Calculated properties

[PBEsol] Ti₄Si₅Ge₃ in Cm: volume = 14.6 A^3/atom
[r2SCAN] CaMgNiGa₂ in P4/mmm, under an applied pressure of 3 GPa: volume = 19.0 A^3/atom
[PBEsol] Sc₃RhNi₂Ge₃ in Amm2: volume = 15.3 A^3/atom
[SevenNet-l3i5 (machine-learned potential)] Tl₃SbF₆ in R3: volume = 22.1 A^3/atom
[HSE06] Sr2NiH4 in I4/mmm: volume = 14.4 A^3/atom
[PET-MAD-S 1.6 (machine-learned potential)] kesterite Cu₂ZnSiS₄ in I4̄: volume = 17.9 A^3/atom [measured: Cu2ZnSiS4 (Pmn21): volume = 18.26 Å³/atom (296 K, diffraction)]
[r2SCAN] RbCd₄P₂Sb in R3̄m: volume = 27.6 A^3/atom
[HSE06] Pb₄STe₃ in P4/mmm, -1% uniaxial strain parallel to [001]: volume = 32.4 A^3/atom
[r2SCAN] Al₇P₂As₃N₂ in R3m: volume = 18.4 A^3/atom
[r2SCAN] Pb₂CdS₃ in Amm2: volume = 25.3 A^3/atom
[PET-MAD-S 1.6 (machine-learned potential)] Al₄GaSb₅ in I4̄: volume = 29.4 A^3/atom
[MEAM (force field)] V in Im-3m, +2.25% uniaxial strain along [111]: volume = 13.6 A^3/atom [measured: unstrained V (Im-3m): volume = 13.73 Å³/atom (diffraction)]
[r2SCAN] IrCoNiSi₆ in Imm2: volume = 13.5 A^3/atom
[Stillinger-Weber (force field)] Cd₅Hg₃Se₆Te₂ in R3m: volume = 29.3 A^3/atom
[r2SCAN] Ge₇S₂Se₂Te₃ in R3̄m: volume = 23.2 A^3/atom
[optB88-vdW] CdI2-type NiO₂, -1.6% uniaxial strain parallel to [11̄00] (remark: doubtful: it relaxed to a cell whose proportions differ from the given one's by over 8%): volume = 9.9 A^3/atom